[MACE-MPA-0 (machine-learned potential)] tetragonal RbLaSi2O6 (space group P4/mmm) (remark: without LO-TO splitting): top zone-centre optical mode = 731 cm-1
[PBEsol] hcp La (space group P63/mmc) (remark: without LO-TO splitting): top zone-centre optical mode = 80 cm-1
[SevenNet-l3i5 (machine-learned potential)] orthorhombic CdHgZnTe3 (space group Imm2) (remark: without LO-TO splitting): top zone-centre optical mode = 164 cm-1
[PET-OMat-S (machine-learned potential)] orthorhombic ordered Ta0.5Nb0.5P (space group Imm2) (remark: without LO-TO splitting): top zone-centre optical mode = 382 cm-1
[LDA] Li2HfO3 (space group C2/m), +3% biaxial strain in the (001) plane, other dimensions held (remark: without LO-TO splitting): top zone-centre optical mode = 633 cm-1
[PBE] alpha-nickel(II) sulfide (remark: without LO-TO splitting): top zone-centre optical mode = 273 cm-1 [observed: NiS (R3m): highest zone-centre phonon 370 cm⁻¹ (Raman)]
[r2SCAN] trigonal LaAl2Ge2 (space group P-3m1), under biaxial strain of +1.5% in the (0001) plane (remark: without LO-TO splitting): top zone-centre optical mode = 279 cm-1
[PBE] trigonal GaAl2N2As (space group P3m1) (remark: without LO-TO splitting): top zone-centre optical mode = 688 cm-1
[PBEsol] trigonal ordered Cd0.5Zn0.5Se (space group P3m1) (remark: without LO-TO splitting): top zone-centre optical mode = 209 cm-1
[GFN1-xTB (tight binding)] zinc-blende gallium arsenide (space group F-43m), under uniaxial strain of +3% in the [110] direction (remark: without LO-TO splitting): top zone-centre optical mode = 214 cm-1 [observed: unstrained GaAs (F-43m): highest zone-centre phonon 267.5 cm⁻¹ (zone-centre TO phonon)]
[GFN1-xTB (tight binding)] monoclinic Al6P5As (space group Cm) (remark: without LO-TO splitting): top zone-centre optical mode = 404 cm-1
[PET-OMAD-S (machine-learned potential)] orthorhombic Ti3VSi2Ge2 (space group Pmmm) (remark: without LO-TO splitting): top zone-centre optical mode = 392 cm-1
[LDA] trigonal ordered Cd0.5Zn0.5S0.5Se0.5 (space group P3m1), 2 GPa (remark: without LO-TO splitting): top zone-centre optical mode = 296 cm-1
[SevenNet-0+D3(BJ) (machine-learned potential)] cubic ordered Sn0.5Si0.5O2 (space group F-43m) (remark: without LO-TO splitting): top zone-centre optical mode = 1056 cm-1
[r2SCAN] tetragonal ScPS4 (scandium thiophosphate) (space group I-4) (remark: doubtful: it relaxed to a cell whose proportions differ from the given one's by over 8%; without LO-TO splitting): top zone-centre optical mode = 540 cm-1
[GFN1-xTB (tight binding)] 2H-germanium, (0001) plane strained biaxially by +3.6%, remaining dimensions unchanged (remark: without LO-TO splitting): top zone-centre optical mode = 200 cm-1 [observed: unstrained Ge (4-layer polytype, P63/mmc): highest zone-centre phonon 299 cm⁻¹ (powder, Raman)]